First-principles data

* ScPO4 (I41/a): DD-r2SCANH excess of the least direct gap over the band gap by DD-r2SCANH 0.12 eV
* β-silver(I) telluride (P21/c): HSE06 calculated band gap 0.6 eV [experiment: band gap 0.05 eV]
* Sc3ZnN (Pm-3m): r2SCAN volume 17 Å³ per atom
* barium monoferrite (P-62m): r2SCAN+U volume 16 Å³ per atom [experiment: BaFe2O4 (Cmc21): volume 15.47 Å³/atom (diffraction)]
* Be2AlCN (R3m): r2SCAN+rVV10 energy of formation -0.7 eV per atom
* Li2Mn2OSe2 (I4/mmm): r2SCAN+rVV10 density 4.38 g/cm³, energy above competing phases 32 meV/atom, cohesive energy 4.03 eV/atom
* ThCuAl (P-62m): r2SCAN net moment 0.0 μB per atom
* Ta2WCo2B4 (C2/m): PBE volume 10 Å³ per atom